We ran DFT-r2SCAN on Ba3InGaGe2 (space group Imm2) and found that its states at the Fermi level per eV per atom of its element (Ge 4p) is 0.17. When Ru3(CO)6Cl6·8H2O (space group P-1) is calculated with r2SCAN+rVV10, the electron effective mass is 12.00 electron masses. When AgPt2Se3 (space group P-3m1) is calculated with DFT-r2SCAN, the elastic constant (C11) is 124 GPa, the elastic constant (C12) is 49.8 GPa, the elastic constant (C13) is 44.7 GPa, the elastic constant (C33) is 67.7 GPa, the elastic constant (C44) is 15.0 GPa and the elastic constant (C14) is 7.5 GPa. We ran DFT-r2SCAN on FeRh5Al6 (space group Immm) and found that its largest spin moment within a sphere is 0.51 μB. When GaHSe (space group Cm) is calculated with r2SCAN+rVV10 shifted to the HSE06 gap, the refractive index at 589 nm (at 3° from c) is 2.42, the refractive index at 589 nm (along b) is 2.56 and the refractive index at 589 nm (nearly perpendicular to the bc plane) is 2.57. We ran DFT-r2SCAN on Sc3RhGaAl2Si2 (space group Amm2) and found that its calculated band gap is 0.00 eV. We ran r2SCAN+U on SrLaMnTiO6 (space group P2/c) and found that its magnetisation is 0.39 T and its spin polarisation at Fermi level is 100 %. We ran DFT-r2SCAN on 121Sb Mössbauer spectroscopy of Pd8SbP2 (space group C2/m) and found that its isomer shift against InSb (Sb) is 1.37 mm/s, its quadrupole coupling (Sb) is 4.42 mm/s, its field gradient Vzz (Sb) is 10.1 ×10²¹ V/m² and its field gradient's asymmetry (Sb) is 0.97. When EuCuTeO6 (space group P-31c) is calculated with r2SCAN shifted to the HSE06 gap, the onset of direct absorption at 1 per μm is 2.94 eV, the calculated onset above band gap is 0.06 eV, the onset of direct absorption at 10 per μm is 3.00 eV, the direct absorption at 589 nm is 0.00 per μm and the efficiency of an ideal solar cell 0.5 μm thick by direct absorption is 5.3 %. We ran r2SCAN+U on ZnNiVO(PO4)2 (space group Pnma) and found that its electrons per atom (filled shells, P 3p) is 1.0, its band centre from the valence band top (filled shells, P 3p) is -6.42 eV, its electrons per atom (filled shells, O 2p) is 5.0 and its band centre from the valence band top (filled shells, O 2p) is -4.18 eV. We ran DFT-r2SCAN on Y6SiP2S3 (space group C2/m) and found that its reflectance (450 nm) is 27 %, its reflectance (550 nm) is 26 %, its reflectance (633 nm) is 28 % and its reflectance (650 nm) is 28 %. We ran DFT-r2SCAN on 193Ir Mössbauer spectroscopy of Cr2IrB2 (space group Pnnm) and found that its isomer shift against Ir metal (Ir) is 0.87 mm/s. When C14H8Cl5O3PS (space group P-1) is calculated with r2SCAN+rVV10, the volume is 13.6 Å³ per atom. We ran r2SCAN+rVV10 on CaGe3Br8 (space group R-3m) and found that its field gradient Vzz (Ca) is 0.46 ×10²¹ V/m², its field gradient's asymmetry (Ca) is 0.00, its quadrupole coupling size (Ca) is 0.458 MHz, its highest NQR line (Ca) is 0.098 MHz, its field gradient Vzz (Ge) is 0.79 ×10²¹ V/m² and its field gradient's asymmetry (Ge) is 0.09. We ran DFT-r2SCAN on DyHoMgS4 (space group Imma) and found that its volume is 24.5 Å³ per atom. When CuZnSb (space group F-43m) is calculated with DFT-r2SCAN, the nearest neighbours (Cu–Sb) is 2.62 Å and the nearest neighbours (Cu–Zn) is 2.62 Å. We ran r2SCAN+U on green phase BaY2CuO5 and found that its largest spin moment within a sphere is 0.65 μB and its best other order less best altermagnet is -2.1 meV per magnetic atom. When it is measured, the ordered moment is 0.55 μB (orthorhombic Pnma, for Cu, neutron diffraction). We ran DFT-r2SCAN on BaBO2(OH) (space group P21/c) and found that its r2SCAN gap without the coupling is 4.64 eV. We ran r2SCAN+U on Fe15O16 (space group P1) and found that its bulk over shear modulus is 2.82, its longitudinal sound speed is 6.37 km/s, its transverse sound speed is 3.13 km/s, its mean sound speed is 3.51 km/s, its Debye temperature is 475 K and its minimum lattice thermal conductivity is 1.5 W/(m K). We ran DFT-r2SCAN on La3Ag7Si4 (space group C2/m) and found that its states at the Fermi level is 0.31 per eV per atom. When CsRbBeF4 (space group P21/m) is calculated with r2SCAN shifted to the HSE06 gap, the onset of direct absorption at 1 per μm is 9.17 eV, the calculated onset above band gap is 0.46 eV, the onset of direct absorption at 10 per μm is 10.06 eV, the direct absorption at 589 nm is 0.00 per μm and the efficiency of an ideal solar cell 0.5 μm thick by direct absorption is 0.0 %. When Sc5HfN5 (space group C2/m) is calculated with DFT-r2SCAN, the interband ε2 (0.5 eV) is 21, the interband ε2 (0.75 eV) is 18, the interband ε2 (1 eV) is 16, the interband ε2 (1.25 eV) is 12, the interband ε2 (1.5 eV) is 8.5 and the interband ε2 (2 eV) is 7.4. We ran DFT-r2SCAN on ZrPd5Al4 (space group P4/mmm) and found that its permittivity at 633 nm (ε1) is -8.8 and its permittivity at 633 nm (ε2) is 8.7. When Sr2Ca3Ga4 (space group P21/c) is calculated with DFT-r2SCAN, the plasma frequency is 1.77 eV, the rms Fermi velocity is 2.30 ×10⁵ m/s, the resistivity times mean free path is 38.9 ×10⁻¹⁶ Ω m², the lowest plasma frequency is 1.38 eV, the highest plasma frequency is 2.02 eV and the resistivity times mean free path along best axis is 31.3 ×10⁻¹⁶ Ω m².